Calculated properties

crystal, symmetry, case, theory, remark, bulk resistivity at room temperature [μΩ-cm], measured
TiWNi2Zn2, No. 164, -, r2SCAN, -, 29.5, -
HfIrCu2, No. 123, -, r2SCAN, -, 25.4, -
Zr2GaSb3, No. 115, -, r2SCAN, -, 31.4, -
Ba2Ag, I4/mmm, -, r2SCAN, -, 43.0, -
Hf2GaN, No. 160, 2.5 GPa, PBEsol, -, 21.0, -
orthorhombic OsB2, Pmmn, +1% biaxial strain in the (001) plane, PBEsol, -, 29.0, "unstrained OsB2 (orthorhombic, Pmmn): resistivity 36 μΩ cm (ceramic, 300 K, four-probe ac resistivity)"
Ba2CuZnGa2, No. 187, -, PBEsol, -, 82.7, -
Sc4N3, No. 221, -, PBEsol, -, 36.4, -
HfNb2Mo3, No. 38, constrained to the TiNb2Mo3 lattice, PBEsol, -, 11.2, -
BaPtIn5, No. 123, -, PBEsol, -, 17.6, -
HfZr2VN4, No. 187, -, r2SCAN, -, 87.2, -
LaZnSi, No. 47, -, PBEsol, -, 63.2, -
TaAu3Zn2, No. 123, constrained to the TaCu3Zn2 lattice, PBEsol, -, 6.3, -
Cu2AuIn2, No. 156, -, PBEsol, -, 7.8, -
TaNbAsP, Imm2, -, PBEsol, doubtful, 23.1, -
Ta3W2Ru, No. 123, -, PBEsol, -, 10.9, -
BaAl2AgGe, No. 107, -, r2SCAN, -, 23.0, -
HfNb2N, No. 129, -, r2SCAN, -, 39.5, -
Ni2GaAl, No. 225, -, PBEsol, -, 7.4, -
hexagonal palladium monotelluride, -, under biaxial strain of +1.2% in the (10-10) plane, PBEsol, -, 24.9, "unstrained PdTe (NiAs-type hexagonal, P63/mmc): resistivity 61.7 μΩ cm (single crystal, 300 K, four-probe resistivity)"
Ta2WMoP4, No. 187, -, r2SCAN, -, 17.0, -
AlNi2In, No. 194, -, r2SCAN, -, 6.2, -
Ti2Nb3, No. 166, -, PBEsol, doubtful, 57.7, -
NbCd3, Pm-3m, -, PBEsol, -, 12.3, -
NbTi2RuN4, P3m1, -, r2SCAN, doubtful, 163.2, -
InMg5, P4/mmm, -, r2SCAN, -, 5.5, -
Hf3NbCN3, No. 71, constrained to the Hf3ZrCN3 lattice, PBEsol, -, 21.9, -
Nb3Pd, No. 65, -, r2SCAN, -, 19.3, -
YAu4In, Cmmm, -, PBEsol, -, 20.8, -
MgTiZn2, No. 225, -, PBEsol, doubtful: two programs disagree under PBEsol, 16.3, -
delafossite PdCoO2, R-3m, +3.6% shear strain between [11-20] and [1-100], PBEsol, -, 4.5, "unstrained PdCoO2 (delafossite, R-3m): resistivity 2.6 μΩ cm (in the basal plane, 300 K, transport)"
TiRuCu4, F-43m, -, r2SCAN, -, 80.0, -